Simulation summary

| Crystal | Symmetry | System | Functional | Remark | Result | experiment |
|---|---|---|---|---|---|---|
| TaNb2W2V | Cmmm | - | PET-OMAD-S (machine-learned potential) | - | bulk modulus 197 GPa | - |
| Sc2SiTe | R3m | on the lattice of Sc2GeTe | HISS | - | theoretical band gap Eg 0.00 eV | - |
| tetragonal BaAu2In2 | #139 | - | HSE12s | - | near-Fermi-level density of states (DOS, window half-width ≈ 0.2 eV) 0.494 states/eV per atom; GH 19.11 GPa; VRH Young's modulus 51.27 GPa; elastic modulus C11 78.96 GPa; elastic modulus C12 29.97 GPa; elastic modulus C13 48.62 GPa | - |
| Cd2SeTe | P4/mmm | - | r²SCAN | - | near-Fermi-level density of states (DOS, window half-width ≈ 0.2 eV) 0.276 states/eV per atom; mean Fermi velocity ⟨vF⟩ 4.082 10⁵ m/s | - |
| orthorhombic Hf2Ti2CN3 | #47 | - | HSE | - | theoretical band gap Eg 0.00 eV | - |
| trigonal RuAu | #164 | - | HSE | - | average volume per atom 15.5 Å3/atom | - |
| hexagonal ZrSSe | #186 | - | rVV10 | - | lowest zone-center optical phonon frequency (negative if imaginary) 20.70 1/cm | - |
| Rb3OI | Pm-3m | - | revTPSS | - | average volume per atom 35.7 Å3/atom | - |
| tetragonal CaF2 (calcium fluoride) | #136 | - | RS-DDH | - | theoretical minimum direct band gap 11.88 eV | CaF2 (fluorite, Fm-3m): smallest direct gap 11.7 eV (single crystal, Γ15-Γ1 interband transition, above exciton peak, reflection spectra) |
| rhombohedral InGa3N4 | #160 | strained +2.25% in shear between [1-100] and [11-20] | GGA-PBEsol | - | theoretical minimum direct band gap 0.494 eV | In0.25Ga0.75N (alloy, wurtzite, P63mc): band gap 2.71 eV (film, spectroscopic ellipsometry) |
| rhombohedral MgTe (magnesium telluride) | #166 | uniaxial [11-20] strain of -1% | rVV10 | - | lowest zone-center optical phonon frequency (negative if imaginary) 58.83 1/cm | - |
| magnesium aluminate spinel | - | uniaxial [111] strain of -1.5% | PET-OMat-S (machine-learned potential) | - | strain energy per atom 2.295 meV/atom; axial stress under uniaxial loading (tensile positive) -5.054 GPa | - |
| TiAlNb2O8 | C222 | - | TM | - | heat of formation -2.83 eV atom⁻¹ | - |
| Cd2GeSiAs2P2 | C2 | - | GGA-PBEsol | - | longitudinal sound speed in the polycrystalline material 4.872 km s⁻¹; transverse elastic wave velocity in the polycrystal 2.646 km s⁻¹; Debye temperature derived from elastic moduli 309.8 K | - |
| monoclinic Ge2STe | #8 | biaxially strained by -1% in the (001) plane | r²SCAN | doubtful: it relaxed to a cell whose proportions differ from the given one's by over 8% | strain energy per atom 0.800 meV/atom; mean in-plane stress (negative in compression) -0.533 GPa | - |
| orthorhombic GaAlAsSb | #25 | biaxially strained by -1.5% in the (001) plane | GGA-PBEsol | without LO-TO splitting | highest phonon wavenumber at q = 0 (without LO–TO splitting) 352 1/cm | - |